DFT results

* magnesium metagermanate (MgGeO3) (P21/m), +1.5% [010] uniaxial strain: HSE06+D3 calculated energy band gap 5.07 eV [experiment: unstrained MgGeO3 (Pbca): optical gap 5.68 eV (polycrystal, 295 K, diffuse reflectance)]
* Y2PdMn3In4 (P-4m2): hybrid DFT (HSE06) heat of formation -0.30 eV per atom
* CoIn8 (P-62m), (0001) plane strained biaxially by +0.75%: DFT (r2SCAN) V/N 23.5 A^3/atom
* V2Sn3Te10 (C2/m): rVV10 calculated energy band gap 0.00 eV